* 1T-PtS2, sheared by +1.12% between the [1-100] and [0001] axes: GFN1-xTB (tight binding) (remark: doubtful: it relaxed to a cell whose proportions differ from the given one's by over 8%) energy relative to the unstrained cell -50.81 meV/atom, shear stress 1.153 GPa
* GaSeBr7 (space group Pc): rev-vdW-DF2 (remark: doubtful) hole mass (harmonic mean over directions) 2.770 m_e
* Sr3Sc4O9 (space group #146): MACE-MPA-0 (machine-learned potential) lowest optical phonon at the zone centre (negative if imaginary) 77.73 cm⁻¹
* YCo2P2 (space group #129): r2SCAN density of states within about 0.2 eV of the Fermi level 0.447 states/eV per atom, spin polarisation near the Fermi level -0.06 %, largest spin moment on one atom 0.792 μB
* Ge5C7 (space group #8), (001) biaxial strain, ε∥ = -3.6%, ε⊥ = 0: r2SCAN (remark: doubtful) energy relative to the unstrained cell 42.23 meV/atom
* Fe7Co5PtNi (space group #99), pressurized to 20 GPa: r2SCAN volume 10.8 Å³/atom
* MnCo2Tl3 (space group #123): PBEsol+DMFT largest lasting moment of a d shell in the paramagnet 3.760 μB, largest instantaneous moment of a d shell 3.850 μB
* LaCrH6 (space group #166): r²SCAN+rVV10 (remark: not the ground state) volume 9.5 Å³/atom
* boron carbide (B13C2): r2SCAN volume 7.4 Å³/atom
* Zr4TiN5 (space group #12), in the Zr4TiO5 lattice: r2SCAN density of states within about 0.2 eV of the Fermi level 0.374 states/eV per atom
* Sc2SeTe2 (space group #160): HSE06 computed smallest direct gap 1.879 eV
* RhSn2 (space group #225): PBEsol volume 21.0 Å³/atom; vs experiment: RhSn2 (I4/mcm): volume = 19.37 Å³/atom (diffraction)
* PtCoCu2Al6 (space group #156): PBEsol volume 14.7 Å³/atom
* Al3In3P2Bi3Sb (space group Pmm2): PBEsol volume 29.8 Å³/atom
* V15Cr (space group #65): r2SCAN lattice constant a 5.948 Å, lattice constant b 8.421 Å, lattice constant c 8.398 Å, density 6.444 g/cm³, mean distance to the nearest neighbour 2.547 Å
* hcp Ni (space group P63/mmc): PBEsol density 9.372 g/cm³, mean distance to the nearest neighbour 2.445 Å, lattice constant a 2.445 Å, lattice constant c 4.017 Å, mean distance from the Ni site to its 12 nearest neighbours 2.450 Å; vs experiment: a = 2.5, c = 4.09 Å (α, hcp); Ni (α): density = 8.9 g/cm³ (293 K)
* ZnTe (space group P63/mmc), at 4 GPa: r2SCAN reflectance at 589 nm 30.01 %, refractive index at 589 nm 3.398, extinction coefficient at 589 nm 0.277, refractive index at 193 nm 1.280, extinction coefficient at 193 nm 2.196; vs experiment: ZnTe (cubic, point group -43m, F-43m) at ambient pressure: refractive index = 3.06 (single crystal, at 589 nm)
* Ba2TiO3H (space group #71): SevenNet-l3i5 (machine-learned potential) bulk modulus 84 GPa
* Co10NiPtAl4 (space group #44), uniaxially strained by -4.5% along [100]: SevenNet-0 (machine-learned potential) volume 11.4 Å³/atom
* SrMnSeO6 (space group #149): TM mean electron effective mass 0.82 m_e
* SrMg2Sb2O8 (space group #147): PBEsol (remark: doubtful: two programs disagree under PBEsol) lowest optical phonon at the zone centre (negative if imaginary) 28.36 cm⁻¹
* GdKS2 (space group #166): r2SCAN net magnetic moment 1.75 μB/atom
* chalcopyrite CdGeAs2, -1.2% biaxial strain parallel to (100): PBEsol volume 24.8 Å³/atom
* FeCoB2 (space group #38), +1% biaxial strain parallel to (100): PBEsol volume 7.8 Å³/atom
* Nb2Sn3S10 (space group C2/m), +1.5% shear strain between [010] and [100]: PBE0 computed smallest direct gap 1.471 eV
* C18H10Cl2O2S2 (space group #2), uniaxially strained by -0.75% along [100]: HSE06+D3 computed smallest direct gap 2.061 eV, energy relative to the unstrained cell 0.096 meV/atom, uniaxial stress, positive in tension -0.103 GPa; vs experiment: unstrained C18H10Cl2O2S2 (P-1): optical gap = 2.08 eV (295 K, optical spectroscopy)
* Sn3S4Se2, sheet: LDA ionization energy 6.41 eV
* Mn2RuZnC (space group P4/mmm): PET-OMat-S (machine-learned potential) (remark: not the ground state; without LO-TO splitting) highest zone-center phonon frequency 635 cm-1
* Pd3Au2AgIn2 (space group #160): HISS density of states within about 0.2 eV of the Fermi level 0.280 states/eV per atom
* Cs2KSnOF5 (space group #107): SevenNet-l3i5+D3(BJ) (machine-learned potential) bulk modulus 30 GPa
* Cs2NiBrCl5 (space group #107), (001) biaxial strain, ε∥ = +2.4%, ε⊥ = 0: HSE06 computed smallest direct gap 1.880 eV, energy relative to the unstrained cell 1.985 meV/atom, mean in-plane stress, positive in tension 0.483 GPa
* RuP (space group #62), pressurized to 4 GPa: r2SCAN reflectance at 589 nm 44.90 %, refractive index at 589 nm 4.006, extinction coefficient at 589 nm 2.005, refractive index at 193 nm 2.672, extinction coefficient at 193 nm 2.564